Calculated properties

Within PBE+U, Eu2Mo3Si4 [P21/c] is found to have a total magnetic moment per atom of 1.53 μ_B/atom.

Within r2SCAN, matlockite ClFPb (1 GPa) is found to have a calculated bandgap energy of 3.94 eV. In the lab, ClFPb (P4/nmm) at ambient pressure shows a band gap of 5.2 eV (single crystal, reflection spectroscopy).

Within LDA, Cs2Tl2I3Cl3 [R3m] (+1% biaxial strain in the (0001) plane) is found to have a calculated bandgap energy of 0.58 eV.

Within PBE+D3(BJ), FeTaS4 [P-6m2] (-1.5% biaxial strain in the (0001) plane) is found to have a spin polarization ratio near the Fermi energy of -14.98 % and an average of the two in-plane principal stresses (tension taken as positive) of -3.431 GPa.

Within PET-MAD-S 1.6+D3(BJ) (machine-learned potential), rock-salt aluminum nitride (biaxial ε_∥ = -1%, (001) plane) is found to have an elastic strain energy of 2.384 meV/atom and an average of the two in-plane principal stresses (tension taken as positive) of -4.861 GPa.

CsLaS2 [R-3m] (biaxial ε_∥ = +3%, (0001) plane) was studied in PBE, where its calculated minimum direct band gap equals 2.686 eV.

Within PBE, Mg3ZnO4 [Pm-3m] (+1.6% biaxial strain in the (001) plane, other dimensions held) is found to have an average nearest-neighbor distance of 2.136 Å, a shortest O–neighbor distance in the first coordination shell of 2.136 Å and a maximum distance from O to its first-shell neighbors of 2.171 Å.

Sc3InAl2N6 [C2] was studied in PET-MAD-S 1.6 (machine-learned potential), where its ΔH_f equals -1.51 eV per atom.